DFT results

r²SCAN gives the Y-Th-Ru compound Y2ThRu2 (#15) a D_calc of 8.59 g/cm3, an energy relative to competing phases of 1 meV per atom, an atomization energy per atom of 5.77 eV per atom and a density of states at the Fermi level of 0.34 per eV per atom.
r2SCAN+rVV10 gives the (011) face of CdSnAsP (#24) a surface energy per unit area of 0.8 J/m².
r²SCAN gives RaRuO4 (Pnma) an E_f of -1.8 eV per atom.
GGA-PBEsol predicts that Ag2CdGeS4 (#121) (temperature: 300) has a largest eigenvalue of the κl tensor at room temperature (Peierls–Boltzmann equation, DFT-PBEsol) of 0.87 W m⁻¹ K⁻¹, an average lattice thermal conductivity of the isotopically pure crystal at room temperature (BTE, PBEsol) of 0.84 W m⁻¹ K⁻¹, a 4ph share of the total scattering rate of heat-carrying phonons in a PBEsol phonon BTE calculation at room temperature of 33.9 %, a phonon mean free path at 50% cumulative lattice thermal conductivity at room temperature (BTE, PBEsol) of 16.5 nm, a PBEsol lattice thermal conductivity κa at room temperature from the Peierls–Boltzmann equation of 0.87 W m⁻¹ K⁻¹ and a PBEsol phonon thermal conductivity in the b direction at room temperature from Boltzmann transport theory of 0.87 W m⁻¹ K⁻¹.
Boltzmann equation in r2SCAN+rVV10, with Sn's mass set to 74.9 gives tin arsenide (SnAs) (#12) (temperature: 300, mass of: Sn, mass: 74.9) an off-diagonal share of the phonon thermal conductivity at room temperature from r2SCAN Boltzmann transport with one atomic species assigned a different mass of 1.00 %, a four-phonon scattering fraction for heat-carrying modes at room temperature from the Boltzmann transport equation with r2SCAN and an altered atomic mass for one element of 9.0 %, a phonon mean free path at 50% cumulative lattice thermal conductivity at room temperature (BTE, r2SCAN, one element's mass changed) of 78.1 nm, a lattice thermal conductivity along the a axis at room temperature from the Boltzmann transport equation in r2SCAN with the atomic mass of one element changed of 3.99 W m⁻¹ K⁻¹, a b-direction κph at room temperature from the Peierls–Boltzmann equation at the r²SCAN level, with one element assigned a different atomic mass of 17.21 W m⁻¹ K⁻¹ and a r²SCAN Boltzmann transport lattice thermal conductivity κ_lat along c at room temperature with an artificial mass for one element of 5.11 W m⁻¹ K⁻¹.
GGA-PBEsol predicts that the V-Ni-Be compound VNiBe2 (#225) has a V/N of 10 A^3/atom.
HSE06 predicts that InAlAs2 (R3m) has a calculated Eg of 1.4 eV.
HSE06 predicts that NF3 (P63) has a calculated Eg of 9.1 eV.
r²SCAN predicts that the (111) face of kyawthuite (bismuth antimonate) (#15) has a surface energy per unit area of 0.9 J/m².
r²SCAN gives the (10-12) surface of Ta8MoGa2Sn (P-3m1) a work function φ of 3.6 eV.
r²SCAN predicts that TiNbO3N (#14) has an E_f of -2.6 eV per atom.
r²SCAN gives Mg6B11N2 (#166) a net magnetization of 0.0 μ_B/atom.
r2SCAN+rVV10 gives magnesium hafnium sulfide (MgHf3S6) (#12) an E_f of -1.8 eV per atom.
r²SCAN predicts that antifluorite magnesium silicide has a shear modulus of 51 GPa and an E-modulus of 119 GPa. As measured, it has a shear modulus of 47.6 GPa (Voigt average from measured stiffnesses) and a Young's modulus of 120 GPa (antifluorite).
r2SCAN+rVV10 predicts that barium magnesium bismuth fluoride (Ba2MgBi2F2) (#129) has a net magnetization of 0.0 μ_B/atom.
r²SCAN predicts that the Fe-Co-Ni compound FeCoNi2 (#139) has a largest atomic magnetic moment of 3.01 μ_B, a magnetization of 1.61 T, an unsigned degree of spin polarisation at EF of 53 % and an energy by which FM order is favored over the best competing order of 123 meV per magnetic atom.
r²SCAN gives wurtzite-derived magnesium germanium nitride (remark: without LO-TO splitting) a maximum zone-center phonon frequency (no LO-TO splitting) of 784 cm⁻¹.
Boltzmann equation in r2SCAN, with Pt's mass set to 106.4 predicts that pyrochlore Lu2Pt2O7 (temperature: 300, mass of: Pt, mass: 106.4) has a r2SCAN Boltzmann-transport lattice thermal conductivity κ_lat at room temperature, averaged over x, y and z, with the mass of one element artificially changed of 12.81 W m⁻¹ K⁻¹, a largest principal value of the r2SCAN BTE lattice thermal conductivity tensor at room temperature with the mass of one element artificially altered of 12.81 W m⁻¹ K⁻¹, a minimum over directions of the lattice thermal conductivity κl at room temperature from r2SCAN Boltzmann transport with mass substitution on one element of 12.81 W m⁻¹ K⁻¹, a ratio of κph along the most conductive direction to that along the least conductive at room temperature with one element assigned a different mass (Boltzmann transport, r²SCAN meta-GGA) of 1.00, a direction-averaged κL at room temperature without isotope scattering (r2SCAN phonon BTE, modified atomic mass for one element) of 12.88 W m⁻¹ K⁻¹ and a mean phonon Γ/ω at room temperature (r2SCAN BTE, atomic mass of one species altered) of 1.40 %.
r2SCAN+U predicts that titanium tungsten oxide (TiWO5) (#79) has an optical permittivity ε_opt of 5.19, a frequency of the lowest-lying optic mode at the zone centre of 46 cm⁻¹, a highest optical phonon frequency for q → 0 including the nonanalytic term of 1043 cm⁻¹, a wavenumber of the lowest infrared-active vibration of 46 cm⁻¹ and a birefringence in the static limit of 0.82.
HSE06 with spin-orbit coupling where it matters, averaged at 300 K, over all directions predicts that zinc iron selenide (Zn3FeSe4) (#25) (carriers: holes) (remark: without spin-orbit coupling) has an avg. mh* at the HSE06 level of 0.73 m0.
r²SCAN gives Ba3Al2TiO4(BO3)2F2 (#38) a V/N of 12 A^3/atom.
r²SCAN predicts that lithium zinc nitride (LiZn5N4) (#111) (wavelength: 633, thickness: 10) has an a* value of 10, a b* value of -22, a C*ab of 24, a flat-surface solar absorptance of 67 %, a light transmittance τv of a layer of thickness 10 nm under daylight illumination of 92 % and a hyperbolic window width ΔE of 0.00 eV.
HSE06 with spin-orbit coupling gives 2H-WTe2 (P63/mmc) a calculated Eg of 1.0 eV. As measured, WTe2 (Pmn21) has a band gap of 0.07 eV (nanostructure, 1 layer, micro-focus laser ARPES at 30-40 K).
r²SCAN gives monocalcium aluminate (CaAl2O4) (#227) a K0 of 178 GPa.
r²SCAN predicts that the (110) face of yttrium zirconium oxide (Y4Zr3O12) (#12) has a surface energy per unit area of 1.1 J/m².
r2SCAN+rVV10 predicts that BiInS2 (P63/mcm) has an E_f of -0.6 eV per atom.
r²SCAN predicts that the (401) face of hafnium zirconium nitride (Hf5Zr2N2) (#12) has a surface energy per unit area of 1.6 J/m².
PBEsol, for the best-conducting or the mean polarisation predicts that Mg2PtAuSnSb (#160) (wavelength: 633, thickness: 10) (remark: above a zero of ε1 at 1.97 eV that is too damped to count) has a lowest plasmon energy for the most conductive or the average polarisation of 13.66 eV.
r²SCAN gives the (211) face of tantalum niobium boride (TaNb2B2) (#127) a work function φ of 4.0 eV.
r²SCAN gives the Ca-Co-Ga-Al compound CaCoGa2Al4 (#123) a net magnetization of 0.0 μ_B/atom.
DD-r2SCANH with spin-orbit coupling gives cesium metavanadate (CsVO3) (#57) a calculated Eg of 6.4 eV. Experimentally, it has an optical gap of 3.4 eV (absorption edge, approximate).
r²SCAN predicts that calcium zinc aluminum silicide (Ca3ZnAl2Si3) (#189) has a calculated Eg of 0.0 eV.